r2SCANh run on Li3ZnAlS4 [P1] finished: E_form = -1.37 eV atom⁻¹
r2SCAN+U run on La2MnPtO6 [P21/c, monoclinic] finished: E_form = -2.63 eV atom⁻¹
DFT-PBE run on Mg2Hf3Ta2O13 [P1], no spin finished: E_form = -3.06 eV atom⁻¹
DFT (r2SCAN) run on Rb7Pd4O8 [C2/m] finished: E_form = -1.06 eV atom⁻¹
r2SCAN+U run on SrFeScO4 [C2/m, monoclinic] finished: E_form = -2.89 eV atom⁻¹
DFT (r2SCAN) run on NiV2O6 [P-3] finished: E_form = -2.21 eV atom⁻¹
r2SCAN+rVV10 run on Na2H2S3O10F2 [C2, monoclinic] finished: E_form = -1.66 eV atom⁻¹
r2SCANh run on alpha-GeTe [R3m] finished: E_form = -0.02 eV atom⁻¹; vs measured: formation enthalpy -49.5 kJ/mol, or -0.2565 eV/atom (powder, 298 K)
r2SCAN+U run on Ag2V2F15 [P2/m, monoclinic] finished: E_form = -2.15 eV atom⁻¹
DFT-PBE run on KClO4 [I41/a], no spin finished: E_form = -0.62 eV atom⁻¹; vs measured: KClO4 (Pnma): formation enthalpy -432.8 kJ/mol (298.15 K)
DFT (r2SCAN) run on Nd2Zr2O7 [Fd-3m, cubic] finished: E_form = -3.75 eV atom⁻¹; vs measured: formation enthalpy -967.24 kcal/mol, or -3.8131 eV/atom (298 K)
DFT-PBE run on Ti2H3 [P-4m2, tetragonal] finished: E_form = -0.44 eV atom⁻¹; vs measured: TiH1.5 (alloy, Fm-3m): formation enthalpy -98.39 kJ/mol (reaction calorimetry with H2 gas at 323 K)
DFT-PBE run on Gd2PtHfO4 [P4/mmm, tetragonal] finished: E_form = -2.81 eV atom⁻¹
DFT (LDA) run on BaZnAl [P-6m2, hexagonal] finished: E_form = -0.15 eV atom⁻¹
DFT (r2SCAN) run on MgPtAu4 [Cm, monoclinic] finished: E_form = -0.32 eV atom⁻¹
DFT (r2SCAN) run on MgCrP [Pnma, orthorhombic] finished: E_form = -0.51 eV atom⁻¹
DFT-PBE run on HoTl [Pm-3m, cubic] finished: E_form = -0.33 eV atom⁻¹
DFT (r2SCAN) run on ScMgAl2B2C2 [P3m1, trigonal] finished: E_form = -0.36 eV atom⁻¹
r2SCAN+rVV10 run on ReNCl5 [P-1] finished: E_form = -0.69 eV atom⁻¹
r2SCAN+U+rVV10 run on ZnFeInO4 [R3m, rhombohedral] finished: E_form = -1.78 eV atom⁻¹
r2SCAN+rVV10 run on K2NiS2 [I4/mmm, tetragonal] finished: E_form = -0.85 eV atom⁻¹
DFT-PBE run on orthorhombic LiGaSe2 finished: E_form = -0.92 eV atom⁻¹
DFT-PBE run on TiTa3Ir4 [P4/mmm, tetragonal] finished: E_form = -0.64 eV atom⁻¹
r2SCAN+U+rVV10 run on Sr3VO5 [P4/mmm, tetragonal] finished: E_form = -3.02 eV atom⁻¹